Simulation summary

crystal; symmetry; system; method; remark; result; lab value
TiIr5; No. 216; -; LDA; -; density of states within about 0.2 eV of the Fermi level 1.422 states/eV per atom; -
KNbS3; Amm2; -3.6% uniaxial strain along [001]; PET-OMAD-S (machine-learned potential); -; volume 22.7 Å³/atom; -
Ta3B4; Immm; -; rSCAN; -; density of states within about 0.2 eV of the Fermi level 0.251 states/eV per atom; -
Ag8Ni; I4/mmm; -; EAM (force field); -; lowest optical phonon at the zone centre (negative if imaginary) 85.41 cm⁻¹; -
Sc2TaN3O; No. 71; -; MACE-MPA-0 (machine-learned potential); -; lowest optical phonon at the zone centre (negative if imaginary) -219.5 cm⁻¹; -
BaCaAg2As2; No. 164; -0.75% uniaxial deformation along [11-20]; evGW0@r²SCAN; -; calculated smallest direct gap 0.321 eV; -
SrCaInN; No. 63; -; SevenNet-l3i5 (machine-learned potential); -; lowest optical phonon at the zone centre (negative if imaginary) 25.43 cm⁻¹; -
SbSe2; No. 12; -; HSE06+D3; -; volume 27.5 Å³/atom; -
PbO2; No. 62; +0.75% (010) biaxial strain; PBEsol; -; "energy relative to the unstrained cell 0.618 meV/atom; mean in-plane stress, positive in tension 1.312 GPa"; -
In3Al3S2Te4; No. 8; -; MACE-MPA-0+D3(BJ) (machine-learned potential); -; bulk modulus 20 GPa; -
IrCu4Ag; No. 156; +3% uniaxial deformation along [11-20]; LDA; -; volume 12.6 Å³/atom; -
ZnPbO3; No. 161; lattice parameters set to ZnMoO3 values; r²SCAN-L; doubtful: the gap is so narrow that the bands may be crossed or inverted; calculated smallest direct gap 0.021 eV; -
AgHgPS4; No. 82; lattice parameters set to NaHgPS4 values; BEEF-vdW; -; hole mass (harmonic mean over directions) 0.856 m_e; -
RuNiPtAl; No. 216; -; PET-OMat-S (machine-learned potential); -; lowest optical phonon at the zone centre (negative if imaginary) 118.2 cm⁻¹; -
Cs2ReF6; P-3m1; +1.5% biaxial strain in the (0001) plane, other dimensions held; HSE06; -; net magnetic moment 0.33 μB/atom; -
BaRhBiO6; No. 163; -; PBEsol; -; volume 16.0 Å³/atom; -
IrRhGe4; No. 123; -; SCAN; -; volume 16.7 Å³/atom; -
AgCuPdSn; No. 47; -; r2SCAN; -; volume 16.2 Å³/atom; -
ilmenite-type ZnSnO3; -; 10 GPa; PBEsol; -; calculated smallest direct gap 1.748 eV; ZnSnO3 (R-3) at ambient pressure: band gap = 3.7 eV (powder, optical absorption)
SrAuO2; No. 12; -1.5% uniaxial deformation along [010]; MS-B86bl; -; volume 16.3 Å³/atom; -
CoAu3Sn4; No. 164; -; HSE06; -; formation energy -0.04 eV/atom; -
Ta3TiRh4Cu16; No. 215; 6 GPa; r2SCAN; -; density of states within about 0.4 eV of the Fermi level 0.439 states/eV per atom; -
Co3Pt4Cu5; P3m1; +1.5% uniaxial strain along [11-20], other dimensions held; EAM (force field); -; "energy relative to the unstrained cell 1.988 meV/atom; uniaxial stress, positive in tension 3.267 GPa"; -
Ta3Co7RuAl; No. 156; -; PET-OMat-S (machine-learned potential); -; "elastic constant C44 52.99 GPa; Poisson's ratio (Hill average) 0.333; longitudinal speed of sound in a polycrystal 5.288 km/s; transverse speed of sound in a polycrystal 2.644 km/s; elastic Debye temperature 377.9 K"; -
In3PAsSb; No. 6; +2% (001) biaxial strain; LDA; -; volume 29.4 Å³/atom; -
high-temperature hexagonal BaAl2O4; -; -1.2% uniaxial deformation along [0001]; B3PW91; -; calculated smallest direct gap 6.113 eV; BaAl2O4 (P63): optical gap = 6.5 eV (roughly, at 10 K, by ultraviolet excitation spectroscopy, on a powder)
Ba3ZrTi2O9; No. 38; 3 GPa; PET-OMAD-S (machine-learned potential); -; volume 13.0 Å³/atom; -
HfPtS2Se2; Cm; -; optB88-vdW; -; bulk modulus 38 GPa; -
TaS2; R-3m; -2% uniaxial strain along [11-20]; HSE06+D3(BJ); -; calculated band gap 0.00 eV; -
BaLaFeBiO6; No. 8; -; r2SCAN; -; net magnetic moment 0.41 μB/atom; -
1T-PtS2; -; -; rev-vdW-DF2; doubtful: the gap is so narrow that the bands may be inverted; mean electron effective mass 0.26 m_e; -
U2NiZnSn2; No. 187; +2% (0001) biaxial strain; vdW-DF-cx; -; "density of states within about 0.2 eV of the Fermi level 1.343 states/eV per atom; spin polarisation near the Fermi level 27.32 %; largest spin moment on one atom 2.414 μB"; -